Simulation summary

Formula, Space group, Case, Theory, Result, lab value
ScIn2GaO6, R-3, R-3 order with 100% unlike pairs, SevenNet-0+D3(BJ) (machine-learned potential), arithmetic mean of the Voigt and Reuss shear moduli 61.40 GPa; modulus of elasticity (Hill average) 164.5 GPa; frequency of the highest optical mode at Γ in the computed cell 630.5 cm⁻¹; energy difference ΔE with respect to the R3 ordered configuration 4.012 meV/atom; Poisson's ratio from the Hill-averaged bulk and shear moduli 0.340; isotropic aggregate VP 6.425 km/s, -
fct iron platinum, -, -, AM05, total magnetic moment per atom 1.62 Bohr magnetons per atom, net moment 1.7 μB/atom
Ti2NbRu3, P4/mmm, -, DFT-PBEsol, cell volume per atom 14.5 Å³ per atom, -
WTaSe2Te2, P3m1, at 8 GPa, MS2, calculated VBM–CBM gap 0.00 eV, -
Ru2GeSi, Pmn2_1, on the lattice of Ni2GeSi, DFT-PBEsol, density of states N(E) averaged over approximately EF ± 0.2 eV 0.726 states/eV per atom, -
TaNbO5, Pm, -1.5% uniaxial strain along [100], PBE0, "calculated direct gap Eg,dir 4.316 eV", -
Zn3InAlO6, R3m, at 10 GPa, DFT-PBEsol, cell volume per atom 11.2 Å³ per atom, -
CdVBi2, R-3m, -, DFT-PBE, density of states N(E) averaged over approximately EF ± 0.2 eV 0.702 states/eV per atom; average electron speed at the Fermi level 3.341 10⁵ m/s, -
TiSi5C6, P3m1, -, DFT-PBE, formation energy -0.21 eV/atom, -
Cs2BaPbCl6, P4/mmm, at 4 GPa, HSE06@PBE, "calculated direct gap Eg,dir 3.083 eV", -
HgSnSTe, P4/mmm, at 4 GPa, DFT-r2SCAN, cell volume per atom 25.1 Å³ per atom, -
Ag2TaNbO6, P4/m, -, DFT-PBE, cell volume per atom 12.5 Å³ per atom, -